greenockite (CdS), under 3 GPa by DFT (PBE) (remark: without LO-TO splitting) → top zone-centre optical mode 302 cm⁻¹; vs experiment: CdS (F-43m): highest zone-centre phonon = 246 cm⁻¹ (film, 4.1 nm, 100 K, in situ resonant Raman)
Cu<sub>3</sub>Sn (P6<sub>3</sub>/mmc), uniaxial strain ε = +1.5% along [1-100] by MACE-MPA-0 (machine-learned potential) (remark: without LO-TO splitting) → top zone-centre optical mode 195 cm⁻¹
ScYN<sub>2</sub> (P4/mmm) by DFT (PBEsol) (remark: without LO-TO splitting) → top zone-centre optical mode 525 cm⁻¹
TiSnSSe<sub>3</sub>, two-dimensional (2D) nanosheet, uniaxial Δa/a<sub>0</sub> = +2%, with a the shortest lattice vector by r2SCAN meta-GGA (remark: without LO-TO splitting) → top zone-centre optical mode 320 cm⁻¹
Zr<sub>3</sub>Si<sub>5</sub>C<sub>8</sub> (P3m1), uniaxial strain ε = -1% along [0001] by DFT (PBE) (remark: without LO-TO splitting) → top zone-centre optical mode 874 cm⁻¹
YInN<sub>2</sub> (R-3m) by DFT (PBE) (remark: without LO-TO splitting) → top zone-centre optical mode 555 cm⁻¹
MgBrI (P3m1), -0.8% uniaxial strain along [11-20] by PET-MAD-S 1.6+D3(BJ) (machine-learned potential) (remark: without LO-TO splitting) → top zone-centre optical mode 283 cm⁻¹
TiN, +1.5% (001) biaxial strain by DFT (PBE) (remark: without LO-TO splitting) → top zone-centre optical mode 519 cm⁻¹
SrCaHf<sub>2</sub>O<sub>6</sub> (P4/mmm) by MACE-MPA-0 (machine-learned potential) (remark: without LO-TO splitting) → top zone-centre optical mode 825 cm⁻¹
Pt<sub>2</sub>ZnAg (P4/mmm) by MACE-MPA-0 (machine-learned potential) (remark: without LO-TO splitting) → top zone-centre optical mode 177 cm⁻¹
zinc-blende InP (F-43m), -1% uniaxial strain along [110] by SevenNet-0+D3(BJ) (machine-learned potential) (remark: without LO-TO splitting) → top zone-centre optical mode 280 cm⁻¹; vs experiment: unstrained InP (zinc blende (B3), F-43m): highest zone-centre phonon = 306.9 cm⁻¹ (confocal micro-Raman)
LaOBiS<sub>2</sub> (P4/nmm), uniaxial strain ε = -0.75% along [110] by PBE+D3(BJ) (remark: without LO-TO splitting) → top zone-centre optical mode 494 cm⁻¹
CuPt-ordered InGaP2 (R3m), +1.5% biaxial strain in the (0001) plane, other dimensions held by MACE-MPA-0+D3(BJ) (machine-learned potential) (remark: without LO-TO splitting) → top zone-centre optical mode 344 cm⁻¹; vs experiment: unstrained InGaP2 (alloy, F-43m): highest zone-centre phonon = 372 cm⁻¹ (infrared transmission)
CoAl3 (Pm-3m), +2.4% uniaxial strain along [111] by EAM (force field) (remark: without LO-TO splitting) → top zone-centre optical mode 386 cm⁻¹
tetragonal BaTiO<sub>3</sub> by DFT (PBE) (remark: without LO-TO splitting) → top zone-centre optical mode 573 cm⁻¹; vs experiment: highest zone-centre phonon = 520 cm⁻¹ (tetragonal perovskite, powder, 300 K, Raman spectroscopy)
Al4Sb3Bi (P-4m2) by SevenNet-0+D3(BJ) (machine-learned potential) (remark: without LO-TO splitting) → top zone-centre optical mode 311 cm⁻¹